Formula	Symmetry	Case	Functional	Remark	Result	expt.
SrGe2VO6	C2	-	G₀W₀@HSE06	-	minimum spin-conserving direct band gap (HSE06+G0W0) 3.34 eV; CBM spin splitting ΔE_CBM (G₀W₀/HSE06) 0.59 eV; G₀W₀(HSE06) fundamental gap 3.28 eV; VBM exchange splitting ΔEex (G₀W₀/HSE06) 0.18 eV	-
Zn4O2NF	P2_1/m	-	r2SCAN	-	density 5.15 g/cm³; ΔE vs. competing phases 30 meV/atom; cohesion energy 3.45 eV/atom	-
MnAlF7	Imma	-	r2SCAN	-	magnetic moment 0.00 μB per atom	-
BiV3O6	Pbcm	-	r2SCAN+U+rVV10	-	magnetic moment 0.20 μB per atom	-
Ba2AgNbO6	Fm-3m	-	HSE06	-	magnetic moment 0.00 μB per atom	-
Ni4Pd13Sn3	P4mm	-	r2SCAN	the magnetic order is undecided	magnetic moment 0.19 μB per atom	-
CoSnGe	Pmc2_1	-	r2SCAN	-	magnetic moment 0.00 μB per atom	-
SbBr2Cl9	P-1	(10-1) surface plane	r2SCAN+rVV10	-	surface energy 0.14 J/m²	-
CoZr3S6	Pc	-	r2SCAN	-	magnetic moment 0.00 μB per atom	-
BaCrO3	P4/mbm	-	r2SCAN	not an altermagnet	transport spin polarization for the optimal current direction 0.00 %; maximum altermagnetic spin splitting 0.00 eV; mean altermagnetic band splitting 0.000 eV	-
PdIn2GeTe5	P2_1	-	r2SCAN+rVV10	-	density 6.25 g/cm³; ΔE vs. competing phases 54 meV/atom; cohesion energy 3.23 eV/atom; density of states at the Fermi energy 0.09 per eV per atom	-
Sr-åkermanite (Sr2MgSi2O7)	P-421m	-	r2SCAN	-	shear modulus G 48 GPa; Young's modulus (Y) 123 GPa	-
CsSb	P212121	(001) surface	r2SCAN+rVV10	-	surface energy 0.22 J/m²	-
PdAl2O4 (palladium aluminate)	C2/m	-	r2SCAN	-	formation energy from the elements -2.48 eV/atom	-
Pb3(PO4)2 (trilead bis(orthophosphate))	P3	-	r2SCANh	-	average volume per atom 15.4 Å³/atom	Pb3(PO4)2 (C2/c): volume = 13.93 Å³/atom (diffraction)
CuCo2O3	P6_3mc	-	r2SCAN+U	-	shear modulus G 55 GPa; Young's modulus (Y) 146 GPa	-
LaYMgO4	P-3m1	-	r2SCAN	-	calculated minimum direct energy gap 4.37 eV	-
Sr2TaP2	Pnma	-	r2SCAN+rVV10	-	formation energy from the elements -1.06 eV/atom	-
YRuGaSb3	I4/mmm	-	r2SCAN+rVV10	-	calculated bandgap energy 0.00 eV	-
Al5Ta2V3O14N2	P1	-	HSE06	-	calculated minimum direct energy gap 2.65 eV; density 5.95 g/cm³; ΔE vs. competing phases 114 meV/atom	-
Mn16Be8AlSi23	P4mm	-	r2SCAN	-	shear modulus G 182 GPa; Young's modulus (Y) 426 GPa	-
LiCoNi4Ga2	R-3m	(01-18) surface plane	PBEsol	-	surface energy 1.67 J/m²	-
Cs4PtAu2	Pnma	-	r2SCAN	-	average volume per atom 42.1 Å³/atom	-
LiMoCo2B8	Amm2	-	r2SCAN	-	shear modulus G 160 GPa; Young's modulus (Y) 396 GPa	-
Zn2W3O8	R3m	-	r2SCANh	-	formation energy from the elements -1.86 eV/atom	-
BaCa2O3	Pmma	-	r2SCAN	-	density 4.56 g/cm³; ΔE vs. competing phases 48 meV/atom; cohesion energy 5.47 eV/atom	-
AsF3 (trifluoroarsine)	Pna2_1	-	r2SCAN+rVV10	-	formation energy from the elements -2.30 eV/atom	-
YNi4PSe4	R-3m	-	r2SCAN+rVV10	-	density 5.99 g/cm³; ΔE vs. competing phases 162 meV/atom; cohesion energy 4.55 eV/atom; density of states at the Fermi energy 0.68 per eV per atom	-
ScNbFe3Al	R3m	-	r2SCAN	-	maximum atomic magnetic moment μ_max 2.36 μB; μ_0M_s 0.00 T; abs((N_↑ − N_↓)/(N_↑ + N_↓)) at EF 0.00 %	-
Li15PdTe8	F-43m	double counting: fixed, bands: r2scan, kelvin: 600	r2SCAN+DMFT at 600 K with a fixed double counting	-	percentage of magnetic-ion-derived states at the poorer edge of the DMFT gap Eg, reported as 0 if Eg is zero or set by a wide band 0.00 %	-
Ca2RuO5	P212121	-	r2SCAN	the magnetic order is undecided	magnetic moment 0.25 μB per atom	-
SnGeO	Ama2	-	r2SCAN+rVV10	-	formation energy from the elements -0.74 eV/atom	-